How well do first-principles methods describe C24H12Br2O6 (P-1)?

Volume
- calculated, r2SCAN+rVV10: 11.07 Å³/atom
- lab: 11.56 Å³/atom (200 K, diffraction)